CHGNet 0.3.0+D3(BJ) (machine-learned potential) predicts that SnZn2SiO6 [R3] ((11-20)-plane biaxial strain: +2.4%) has an E(ε) − E(0) of 9.010 meV per atom and an average in-plane stress (tensile positive) of 5.859 GPa.
rVV10 predicts that InSbS3 [C2/m] has a volume per atom of 25.3 Å³ per atom.
r2SCAN+D3(BJ)-ATM gives SnCdPAs [I212121] ((100)-plane biaxial strain: +2%) a volume per atom of 27.0 Å³ per atom.
HSE gives ScGe2 [Cmcm] a formation energy from the elements of -0.59 eV per atom.
r²SCAN predicts that Cu2BeGeTe4 [I-42m] has a lattice parameter a of 5.869 Å, a c-axis length of 11.93 Å, a density ρ of 5.810 g/cm³, an avg. NN distance rNN of 2.521 Å and a mean bond length at the Cu site for 4-fold coordination of 2.543 Å.
rVV10 gives SnZrS2Te2 [P3m1] (-1.5% [11-20] uniaxial strain) a wavenumber of the lowest-lying optical phonon at the Brillouin zone centre (negative if imaginary) of 19.81 cm^-1.
GGA-PBEsol predicts that SnPtCuSc [F-43m] has a N(E) within ~0.2 eV of EF of 0.361 states/eV per atom, a Fermi-surface average of vF of 5.133 10⁵ m/s, a GH of 27.45 GPa, an E_VRH of 77.29 GPa, a directionally averaged bare plasma frequency of 3.928 eV and an orientation-averaged ρλ product of 17.19 10⁻¹⁶ Ω m².
r²SCAN gives L12 Pd3Pt [Pm-3m] a N(E) within ~0.4 eV of EF of 1.573 states/eV per atom.
r²SCAN gives Rh3Nb [Pm-3m] a density ρ of 11.54 g/cm³, an avg. NN distance rNN of 2.734 Å, a lattice parameter a of 3.866 Å and an average distance from the Rh site to its 12 nearest neighbors of 2.734 Å. In the lab, it shows a = 3.865 Å (L1_2).
GGA-PBEsol gives Hf2SnTe3H6 [Cm] an average distance from the Sn site to its 6 nearest neighbors of 2.297 Å.
r²SCAN predicts that PtGdMgGe2 [I-4m2] has a magnetic moment of 1.41 Bohr magnetons per atom.
HSE gives CoSnF6 [R-3] a volume per atom of 14.6 Å³ per atom. In experiments on it, the volume is 13.65 Å³/atom (diffraction).
LC-ωPBE predicts that Be4Li2NaKP4 [C2/m] has a calculated band gap of 6.35 eV.
PBEsol+SOC gives AgCu3 [Pmmm] a N(E) within ~0.2 eV of EF of 0.308 states/eV per atom.
PET-OMAD-S (machine-learned potential) predicts that Al2Hf3B4 [R32] (+1.6% [1-100] uniaxial strain, lateral dimensions fixed) has a wavenumber of the lowest-lying optical phonon at the Brillouin zone centre (negative if imaginary) of 106.2 cm^-1.
PET-OMat-S (machine-learned potential) gives Zn3Cd2Se3Te2 [R3m] ((11-20)-plane biaxial strain: -0.5%) a volume per atom of 28.3 Å³ per atom.
GGA-PBEsol predicts that Ga3Al3Sb5As [P3m1] has a single-crystal elastic constant C44 of 24.43 GPa, a polycrystalline Poisson's ratio ν (Hill average) of 0.268, a Vickers hardness HV from an empirical formula of 4.544 GPa, a longitudinal wave velocity of the polycrystalline aggregate of 4.431 km/s, an aggregate shear-wave velocity VS of 2.494 km/s and a Debye temperature (elastic) of 272.5 K.
r2SCAN-L predicts that NaCs2AsBrCl5 [I4mm] has a volume per atom of 29.4 Å³ per atom.
HSE predicts that AlPtIrTa [R3m] (in the unit cell of TaIrCoAl) has a calculated band gap of 0.00 eV.
HSE predicts that NiO2F2 [P-1] (+2.4% [010] uniaxial strain) has a calculated band gap of 2.13 eV.
r2SCAN+D3(BJ) gives PF3 [Ama2] (under 1 GPa pressure) (remark: doubtful) a lattice parameter a of 7.622 Å, a lattice constant b of 7.922 Å, a c-axis length of 4.107 Å and a (V − V0)/V0 of -10.08 %.
r²SCAN gives Sr3BaH4As4 [Imm2] a density ρ of 3.942 g/cm³, an avg. NN distance rNN of 1.893 Å, a lattice parameter a of 6.447 Å, a lattice constant b of 13.04 Å, a c-axis length of 7.052 Å and a mean first-shell distance at the As site of 1.522 Å.
DFT-LDA predicts that VSi2 [Cmcm] has a calculated band gap of 0.00 eV. As measured, VSi2 (P6222) has a band gap of 0 eV (a metal, no gap).
DFT-LDA predicts that SnFe5 [P-3m1] (remark: doubtful: it includes the strain energy of another functional's geometry) has a formation energy from the elements of 0.14 eV per atom.
GGA-PBEsol predicts that Be2Ge2PAs3 [C2] has a calculated band gap of 0.54 eV.
HSE gives chalcopyrite AlAgTe2 (under 8 GPa pressure) a calculated band gap of 2.34 eV. Measurements on AlAgTe2 (I-42d) at ambient pressure find a band gap of 2.3 eV.
BEEF-vdW gives Al9NiTi2 [P-1] a formation energy from the elements of -0.25 eV per atom.
MACE-MPA-0+D3(BJ) (machine-learned potential) predicts that H2HgNCl [Pmma] has a wavenumber of the lowest-lying optical phonon at the Brillouin zone centre (negative if imaginary) of 39.41 cm^-1.
MACE-MPA-0 (machine-learned potential) gives Na2GeMoN4 [I-4] a wavenumber of the lowest-lying optical phonon at the Brillouin zone centre (negative if imaginary) of 127.0 cm^-1.
HSE predicts that Sc3Mg5 [I4/mmm] (remark: doubtful: it includes the strain energy of another functional's geometry) has a formation energy from the elements of -0.03 eV per atom.
PET-OMat-S (machine-learned potential) gives Al2CdSeTe3 [P1] (+3% [010] uniaxial strain, lateral dimensions fixed) an E(ε) − E(0) of 3.511 meV per atom and a longitudinal stress in uniaxial tension (+) or compression (−) of 1.145 GPa.
DFT-LDA predicts that hexagonal delafossite CuScO2 (shear strain of +3.38% between the [0001] and [11-20] directions) has a calculated band gap of 2.31 eV. As measured, unstrained CuScO2 (phase not stated) has an optical gap of 3.3 eV.